| Formula | Space group | Case | measured | Method | Remark | Computed energy gap [eV] |
|---|---|---|---|---|---|---|
| tetragonal scheelite BiVO4 | - | - | - | DFT-PBEsol | - | 2.00 |
| ordered Ga0.2Al0.8P | Imm2, #44 | - | - | PBE+D3(BJ) | - | 1.63 |
| CaCu5-type LaCo5 | - | - | - | DFT (LDA) | - | 0.00 |
| wurtzite AlAs | - | - | AlAs (zinc blende, F-43m): band gap 2.1 eV (photoresponse of surface barrier contact) | DFT (LDA) | - | 1.64 |
| tetragonal LaC2(100) slab | - | 9.7 Å thick | bulk LaC2 (I4/mmm): band gap 0 eV (a metal, no gap) | DFT-PBE | - | 0.00 |
| zinc-blende GaP(110) slab | - | 13.5 Å thick | bulk GaP (zincblende, F-43m): band gap 2.25 eV (300 K) | DFT-PBE | - | 0.94 |
| WSSe | R3m, #160 | - | WSSe (R3m): optical gap 1.84 eV (film, 1 layer, photoluminescence band centre) | HSE06@PBE | - | 1.26 |
| rock-salt SnTe(001) slab | Fm-3m, #225 | 12.5 Å thick | bulk SnTe (Fm-3m): band gap 0.18 eV | rSCAN | - | 0.50 |
| MnFe3(010) slab | Cmmm, #65 | 5.9 Å thick | - | PW91 | doubtful | 0.00 |
| ordered Si0.5Sn0.125Ge0.375 | Fmm2, #42 | - | - | DFT-HSE06 | - | 0.81 |
| anatase TiO2 | I4_1/amd, #141 | - | band gap 3.3 eV (anatase, approximate value) | DFT-HSE06 | - | 3.61 |
| HfSnS4(110) slab | Imma, #74 | 7.7 Å thick | - | HSE06@PBE | - | 1.81 |
| Al2InGa3As6 | P31m, #157 | - | - | AM05 | - | 0.57 |
| β-AlGaO3 | C2/m, #12 | - | AlGaO3 (alloy, R-3c): band gap 6.45 eV (film, XPS energy-loss onset) | HSE06@PBE | - | 4.76 |
| TaVO5 | P2_1/m, #11 | - | - | DFT-HSE06 | - | 3.00 |
| HfSSe | P3m1, #156 | - | - | DFT (LDA) | - | 0.31 |
| LaCoSi(100) slab | P4/nmm, #129 | 6.0 Å thick | - | DFT-r2SCAN | - | 0.00 |
| Cs2Se3 | Cmc2_1, #36 | - | - | DFT-PBEsol | - | 0.67 |
| graphite (C) | P6_3/mmc, #194 | free-standing 2D crystal, 3L | C (P63/mmc): band gap 0.0 eV (film, 1 layer, electrical transport in field-effect transistors) | SCC-DFTB+LJ (tight binding) | - | 0.00 |
| CdInS2Br | C2/m, #12 | - | - | HSE06@PBE | - | 2.25 |
| zinc-blende ZnS | F-43m | (110) surface, 5.7 Å film | bulk ZnS (β, F-43m): band gap 3.66 eV | DFT (LDA) | - | 2.31 |
| Co | - | (111)-oriented film, thickness of about 10 Å, with substitution of the outermost Co by Cu | - | DFT (LDA) | - | 0.00 |
| ordered AlAs0.5Sb0.5 | P3m1, #156 | - | - | DFT-PBE | - | 0.26 |
| r-BN | - | - | optical gap 5.95 eV (3-layer polytype, 8 K, micro-photoluminescence) | LDA (VWN) | - | 3.91 |
| CoAu3 | Pm-3m, #221 | - | - | DFT-PBEsol | not the ground state | 0.00 |
| CdMgZn2Se4 | P-42m | - | - | DFT-HSE06 | - | 2.25 |
| GeSiN2O | P2_1, #4 | - | - | PBE+D3(BJ) | - | 3.70 |
| monoclinic Ga2O3(100) slab | - | 6.0 Å thick | bulk Ga2O3 (β, C2/m): optical gap 4.7 eV (single crystal, (100) face, UV transmission) | PBE0@PBE | - | 4.74 |
| TiSn2S6 | C2/m, #12 | free-standing 2D crystal, 1L | - | PBE+D3(BJ) | - | 0.59 |
| Ba2SrCl6 | P-62m | - | - | GW (G0W0 from PBE) | - | 6.54 |
| rhombohedral GaF3 | - | - | band gap 9.8 eV | GW (G0W0 from PBEsol) | - | 8.49 |
| InAlS3 | R32, #155 | - | - | WC | - | 1.52 |